Calculated properties

| Crystal | Space group | Case | Method | Remark | Result | experiment |
|---|---|---|---|---|---|---|
| Ca2Ir3Pb | R-3m | - | DFT (r2SCAN) | - | DOS near EF (about ±0.2 eV) 0.833 states/eV per atom | - |
| BaAs2Cl8 | C2/m | - | HSE06+D3 | - | theoretical bandgap 3.95 eV | - |
| CaAlSbS | R3m | - | PET-OMat-S (machine-learned potential) | - | ΔEf -0.98 eV atom⁻¹ | - |
| Cs5AuO2Te | P4/mmm | [001] axis strained uniaxially by +0.75% | revTPSS | doubtful | CBM effective mass 0.59 m_0 | - |
| silver thioaluminate | P3m1 | shear strain of +4.5% between the [1-100] and [0001] directions | DFT (r2SCAN) | - | theoretical direct band gap 2.340 eV | unstrained AgAlS2 (I-42d): band gap 3.19 eV (single crystal, 300 K, thermoreflectance) |
| LiSmPd2P2 | P-3m1 | -2.4% uniaxial strain along [1-100] | DFT (PBEsol) | - | DOS near EF (about ±0.2 eV) 1.665 states/eV per atom; DOS spin polarization near EF 71.01 %; largest on-site spin moment 5.312 μ_B; E(ε) − E(0) 3.759 meV atom⁻¹; uniaxial normal stress (compression negative) -3.122 GPa | - |
| Zr3TiO8 | I-42m | +1.6% isotropic strain within the (001) plane | DFT (r2SCAN) | - | mean atomic volume 11.4 Å^3/atom | - |
| IrRh2Co2Ni3 | Fmmm | - | DFT (PBEsol) | - | mean atomic volume 11.8 Å^3/atom | - |